DFT results

PrCoInSn3 (Cmmm) by PBE => lattice constant a 4.466 Å, lattice constant b 29.65 Å, lattice constant c 4.442 Å
silica (P6_222) by PBE => lattice constant a 5.131 Å, lattice constant c 5.613 Å, density 2.339 g/cm³, mean distance to the nearest neighbour 1.632 Å, shortest distance from Si to its first shell of neighbours 1.632 Å, longest distance from Si to its first shell of neighbours 1.632 Å; vs lab value: a = 5.01, c = 5.47 Å (high quartz (hexagonal), high-temperature form), density = 2.52 g/cm³ (α-quartz (high-temperature form))
ScNbB4 (P6/mmm) by r2SCAN => density 5.267 g/cm³, mean distance to the nearest neighbour 2.017 Å, lattice constant a 3.091 Å, lattice constant c 6.898 Å, mean distance from the Sc site to its 12 nearest neighbours 2.505 Å
ordered W0.75Mo0.25Se2 (Pmm2) by HSE06@PBE => calculated band gap 1.23 eV
Cs2Sr2Cl3I3 (P-4m2) by HSE06@PBE => calculated smallest direct gap 4.947 eV
Pd2NCl (P4_2), fixed Pd2NBr cell by optB88-vdW => density of states within about 0.4 eV of the Fermi level 0.566 states/eV per atom
wurtzite cadmium sulfide by SevenNet-0 (machine-learned potential) => volume 26.3 Å³ per atom; vs lab value: volume = 25.12 Å³/atom (diffraction)
CuAlS2 (Pmn21) by PBE => density 3.384 g/cm³, mean distance to the nearest neighbour 2.239 Å, lattice constant a 3.802 Å, lattice constant b 7.500 Å, lattice constant c 5.322 Å, mean distance from the Al site to its 4 nearest neighbours 2.307 Å; vs lab value: CuAlS2 (chalcopyrite, I-42d): density = 3.47 g/cm³
AgTlTeO3 (Iba2), +1.12% shear strain between [100] and [010] by rev-vdW-DF2 => mean distance to the nearest neighbour 2.086 Å, shortest distance from Te to its first shell of neighbours 1.906 Å, longest distance from Te to its first shell of neighbours 1.915 Å
GeSb2Te4, sheet by PBE0@PBE (remark: doubtful) => electron affinity 3.80 eV
ordered Mg0.5Zn0.5O (P-4m2), -2% biaxial strain parallel to (001) by PBE+D4 => calculated smallest direct gap 1.775 eV; vs lab value: Mg0.5Zn0.5O (alloy, P63mc): band gap = 4.5 eV (film)
KZnP (P63/mmc), +2% biaxial strain in the (0001) plane, other dimensions held by revPBE (remark: without LO-TO splitting) => highest zone-center phonon 264 cm⁻¹
CaPt2Al9 (P6/mmm), under biaxial strain of +2% in the (0001) plane, other dimensions fixed by MACE-MPA-0 (machine-learned potential) => energy relative to the unstrained cell 10.52 meV/atom, mean in-plane stress, positive in tension 4.228 GPa
ordered MoS0.5Te1.5 (P3m1) by HSE06@PBE => calculated smallest direct gap 1.019 eV
MnBi2P2I2 (R-3m), -1% biaxial strain in the (0001) plane by LDA => magnetic moment 0.65 μB per atom
CoAg3 (Cmmm) by SevenNet-0 (machine-learned potential) => volume 16.2 Å³ per atom
SnSi3O8 (Imm2) by PBE (remark: doubtful: it includes the strain energy of another functional's geometry) => formation energy -2.21 eV per atom
Mg4ZnCdO6 (Pm), +0.5% biaxial strain in the (001) plane by PBEsol => volume 10.1 Å³ per atom
K2AuAs (Cmcm), -2% biaxial strain parallel to (001) by PBEsol => volume 28.2 Å³ per atom
w-BN (P63mc), -3% uniaxial strain along [11-20] by non-SCC DFTB (tight binding) => volume 6.2 Å³ per atom; vs lab value: unstrained BN (F-43m): volume = 5.91 Å³/atom (diffraction)
CaMg2Bi2 (P-3m1) by HSE06 => calculated band gap 1.09 eV
rubidium hydroxide (Cmcm), -1% biaxial strain parallel to (001) by PBE => electron effective mass 0.47 electron masses
LiPdGaF6 (P-31c) by PBEsol => density of states within about 0.4 eV of the Fermi level 0.556 states/eV per atom
La2TiGaO6 (P4/mmm) by PBEsol+U => calculated band gap 0.00 eV